Mg2HfCu9 (space group R-3m), Co substituting for Cu (site 1 of 3), 1 in 36 / DFT-PBEsol / substitution energy: 0.51 eV
Sc4SnC2Se (space group P-6m2) / DFT-PBEsol (remark: without LO-TO splitting) / ω_max(Γ): 559 cm-1
CoAg2Al2 (space group R3m), (11-20) surface, thickness t = 4.2 Å / DFT (r2SCAN) / calculated band-gap energy: 0.00 eV
Zr3S5Te (space group P31m) / PET-MAD-S 1.6+D3(BJ) (machine-learned potential) / Hill-averaged shear modulus GH: 18.49 GPa / VRH Young's modulus: 45.74 GPa / elastic stiffness c11: 120.9 GPa / elastic stiffness c12: 21.55 GPa / elastic stiffness c13: 8.29 GPa / elastic stiffness c33: 22.85 GPa
ordered Zr0.8Ti0.2O (space group C2/m) / DFT (r2SCAN) / volume: 13.1 Å3/atom
Cs2TlSb (space group Imm2) / HISS+SOC / calculated min. direct gap: 0.659 eV
wolframite-type ScNbO4 (space group P2/c), Ru substituting for Sc, 1 in 4 / HSE12s / calculated maximum gap around the Fermi energy: 2.760 eV / calculated energy gap between occupied and unoccupied states: 2.760 eV / total magnetic moment per cell: 1 Bohr magnetons / max. atomic spin moment ms: 0.746 Bohr magnetons [measured: ScNbO4 (P2/c): optical gap = 4.8 eV (from a fit with excitons, not a Tauc plot, at room temperature, by diffuse reflectance, on a powder)]
Ta3W4Mo (space group P4/mmm), (110) surface, thickness t = 11.3 Å / r2SCAN+SOC / vacuum work function: 4.79 eV
CaHgSn (space group P63mc), (10-10) surface, 16.6 Å film / DFT (LDA) / DOS near EF (about ±0.2 eV): 0.343 states/eV per atom
Hf3Fe2In (space group P4/mmm) / DFT (r2SCAN) / volume: 17.5 Å3/atom
NiSiSe (space group Pca21), (010) surface, thickness t = 11.4 Å / HISS / calculated min. direct gap: 1.062 eV
SrPtO3 (space group R-3), (11-20) surface, thickness t = 11.1 Å / DFT-PBEsol / EA: 4.03 eV
Cs2TlMnCl6, (110)-oriented film, film thickness ~8 Å, plane indexed on the ordered lattice, F replacing the outermost Cl atoms / hybrid DFT (HSE06) / max. atomic spin moment ms: 3.409 Bohr magnetons
GeSi3 (space group Pmmn) / DFT-PBEsol / calculated min. direct gap: 0.562 eV
VNi4Al (space group C2/m) / optB88-vdW / DOS near EF (about ±0.4 eV): 0.837 states/eV per atom
A15 Nb3Ge (space group Pm-3n), Sb substituting for Nb, 1 in 24 / DFT (LDA) (remark: doubtful: it includes the strain energy of another functional's geometry) / substitution energy: 0.25 eV